First-principles data

compound & symmetry & case & theory & remark & result & measured \\
\hline
cubic CsI & - & - & PBEsol & - & Poisson's ratio (Hill average) 0.244; longitudinal speed of sound in a polycrystal 2.229 km/s; transverse speed of sound in a polycrystal 1.297 km/s; elastic Debye temperature 119.9 K & Poisson's ratio = 0.255 (CsCl type, 286 K, Hill average from single-crystal constants, ultrasonic pulse), longitudinal speed of sound = 2.212 km/s (CsCl structure, polycrystal, derived from elastic constants and density, VRH average), transverse speed of sound = 1.276 km/s (CsCl type, 286 K, Hill average from single-crystal constants, ultrasonic pulse), Debye temperature = 114 K (from elastic constants) \\
diamond-cubic Ge & Fd-3m & - & vdW-DF-cx & - & Poisson's ratio (Hill average) 0.225; Vickers hardness (empirical estimate) 6.468 GPa; longitudinal speed of sound in a polycrystal 4.863 km/s; transverse speed of sound in a polycrystal 2.895 km/s; elastic Debye temperature 332.7 K & Poisson's ratio = 0.207 (isotropic average of measured elastic constants), Knoop hardness = 750 kgf/mm² (25 g load, orientation-dependent), longitudinal speed of sound = 5.295 km/s (cubic, 0 K), transverse speed of sound = 3.18 km/s (298 K, quasi-isotropic), Debye temperature = 374 K \\
CsCl-type CsBr & - & - & r2SCAN & - & Poisson's ratio (Hill average) 0.247; longitudinal speed of sound in a polycrystal 2.537 km/s; transverse speed of sound in a polycrystal 1.471 km/s; elastic Debye temperature 141.5 K & Poisson's ratio = 0.263 (298 K, adiabatic, Hill average of single-crystal elastic constants, ultrasonic), longitudinal speed of sound = 2.491 km/s (CsCl type, single crystal, 286 K, Hill average of single-crystal constants, ultrasonic pulse), transverse speed of sound = 1.408 km/s (CsCl type, single crystal, 298 K, Hill average of single-crystal constants, ultrasonic pulse), Debye temperature = 149 K (from elastic constants, ultrasonic elastic constants at low temperature) \\
cubic SrHfO$_{3}$ & - & - & PBE & - & Poisson's ratio (Hill average) 0.246; longitudinal speed of sound in a polycrystal 6.348 km/s; transverse speed of sound in a polycrystal 3.684 km/s; elastic Debye temperature 502.9 K & SrHfO3 (orthorhombic perovskite, Pnma): longitudinal speed of sound = 6118 m/s (ceramic, 298 K, 91% dense, ultrasonic pulse-echo), transverse speed of sound = 3531 m/s (ceramic, 298 K, 91% dense, ultrasonic pulse-echo), Debye temperature = 490 K (ceramic, from elastic constants, 91% dense, ultrasonic pulse-echo) \\
davemaoite (CaSiO$_{3}$) & Pm$\bar{3}$m & - & PBE & - & Poisson's ratio (Hill average) 0.218; longitudinal speed of sound in a polycrystal 10.05 km/s; transverse speed of sound in a polycrystal 6.037 km/s; elastic Debye temperature 942.0 K & CaSiO3 (wollastonite, P-1): longitudinal speed of sound = 7.48 km/s, transverse speed of sound = 4.26 km/s, Debye temperature = 594 K (from elastic constants) \\
YNiSb & F-43m & - & PBEsol & - & Poisson's ratio (Hill average) 0.245; longitudinal speed of sound in a polycrystal 5.034 km/s; transverse speed of sound in a polycrystal 2.926 km/s; elastic Debye temperature 352.9 K & - \\
zinc-blende MgSe & - & - & r²SCAN+D4 & - & Poisson's ratio (Hill average) 0.345; longitudinal speed of sound in a polycrystal 4.760 km/s; transverse speed of sound in a polycrystal 2.315 km/s; elastic Debye temperature 261.6 K & - \\
rock-salt ScN & Fm$\bar{3}$m & - & PBE & - & Poisson's ratio (Hill average) 0.189; longitudinal speed of sound in a polycrystal 9.814 km/s; transverse speed of sound in a polycrystal 6.080 km/s; elastic Debye temperature 884.9 K & Debye temperature = 721 K \\
BaTiO$_{3}$ & Pm$\bar{3}$m & on the lattice of BaTaO3 & PBEsol & - & Poisson's ratio (Hill average) 0.206; longitudinal speed of sound in a polycrystal 6.592 km/s; transverse speed of sound in a polycrystal 4.013 km/s; elastic Debye temperature 554.1 K & unstrained BaTiO3 (P4mm): Poisson's ratio = 0.325 (298 K), longitudinal speed of sound = 5.5 km/s, transverse speed of sound = 2.9 km/s \\
cubic VFeSb & - & - & r2SCAN & - & Poisson's ratio (Hill average) 0.326; longitudinal speed of sound in a polycrystal 5.780 km/s; transverse speed of sound in a polycrystal 2.935 km/s; elastic Debye temperature 389.7 K & - \\
HfTi$_{3}$N$_{4}$ & Pm$\bar{3}$m & - & PBEsol & - & Poisson's ratio (Hill average) 0.232; longitudinal speed of sound in a polycrystal 8.322 km/s; transverse speed of sound in a polycrystal 4.913 km/s; elastic Debye temperature 754.4 K & - \\
TiO & Pm$\bar{3}$m & - & PBE & - & Poisson's ratio (Hill average) 0.389; longitudinal speed of sound in a polycrystal 7.646 km/s; transverse speed of sound in a polycrystal 3.256 km/s; elastic Debye temperature 488.0 K & TiO (phase not stated): Debye temperature = 436 K (calorimetric, from heat capacity near 40 K, apparently counted per formula unit rather than per atom) \\
HfOS & P2$_{1}$3 & - & PBEsol & - & Poisson's ratio (Hill average) 0.317; longitudinal speed of sound in a polycrystal 5.321 km/s; transverse speed of sound in a polycrystal 2.752 km/s; elastic Debye temperature 373.2 K & - \\
InTiO$_{3}$ & Pm$\bar{3}$m & - & r2SCAN & - & Poisson's ratio (Hill average) 0.325; longitudinal speed of sound in a polycrystal 7.057 km/s; transverse speed of sound in a polycrystal 3.593 km/s; elastic Debye temperature 528.1 K & - \\
rock-salt NbC & - & - & LDA & doubtful & Poisson's ratio (Hill average) 0.221; longitudinal speed of sound in a polycrystal 8.931 km/s & Poisson's ratio = 0.22 (cubic, 293 K) \\
ThOs$_{2}$ & Fd$\bar{3}$m & - & r2SCAN & - & Poisson's ratio (Hill average) 0.441; longitudinal speed of sound in a polycrystal 3.813 km/s; transverse speed of sound in a polycrystal 1.243 km/s; elastic Debye temperature 157.9 K & - \\